tetragonal MgO20Ru4Sr10 in I4/m; r2SCAN; maximum integrated spin magnetization within an atomic sphere 1.16 Bohr magnetons; avg. spin splitting (VBM − 1 eV to VBM) 0.038 eV; average spin splitting in the lowest 1 eV of unoccupied states 0.030 eV; energy difference E_non-AM − E_AM between the most stable non-altermagnetic and altermagnetic orders -0.3 meV per magnetic atom
tetragonal La2O2Sb in I4/mmm; r2SCAN; spectral position of the reflectivity minimum 570 nm; reflectivity at the bottom of the spectral dip 8 %
tetragonal CeRhSi3 in I4mm; r2SCAN; electron occupation of the 5d subshell per cerium atom 2.3; band center ε_5d − E_F of occupied Ce states -3.38 eV; electron occupation of the 4f subshell per cerium atom 1.2; band center ε_4f − E_F of occupied Ce states -0.51 eV; electron occupation of the 4d subshell per rhodium atom 8.4; band center ε_4d − E_F of occupied Rh states -3.66 eV
orthorhombic Li2O2 in Pnma; r2SCAN; electron density-of-states effective mass 7.7 m_0; effective DOS N_c (T = 300 K) 5.4e+20 cm^-3; ΔE to next CB 0.00 eV; hole eff. mass 2.3 m_0; valence-band density-of-states effective mass 3.2 m_0; valence band effective density of states N_v at room temperature 1.4e+20 cm^-3
C49 Si2Ti; r2SCAN; volume-specific absorption cross-section σ_abs/V of a small sphere in H₂O (400–700 nm) 9.5 μm²/μm³; volume-specific absorption cross-section σ_abs/V of a small sphere in H₂O (700–1350 nm) 3.6 μm²/μm³
tetragonal CeGe2Pd2 in I4/mmm; r2SCAN; density of electronic states at ε_F 0.57 per eV per atom
rhombohedral O3SrZr in R-3; r2SCAN; bulk modulus B 120 GPa; vs measured: O3SrZr (Pnma): bulk modulus = 157 GPa (powder, quoted from McKnight et al. and Knight and Bull)
monoclinic Ga3Mn6V in P21/m; r2SCAN; saturation magnetic polarisation J_s 0.92 T; electron spin polarisation at ε_F -33 %
rhombohedral F6IrNi in R-3; r2SCAN+U; bulk/shear modulus ratio 1.47; longitudinal sound velocity v_L 3.68 km/s; transverse acoustic velocity 2.20 km/s; average sound speed v_avg 2.43 km/s; θ_D 316 K; κ_L,min 0.85 W/m-K
tetragonal BiPt6Zn in P4/mmm; r2SCAN; bulk elastic modulus 206 GPa
monoclinic F6Ge2Mn in C2/c; HSE06; calculated direct band gap 5.14 eV
monoclinic CdCsO4P in P21; r2SCAN; mean Bader effective charge Q_B of Cs 0.90 e; mean Bader effective charge Q_B of Cd 1.36 e; mean Bader effective charge Q_B of P 3.85 e; mean Bader effective charge Q_B of O -1.53 e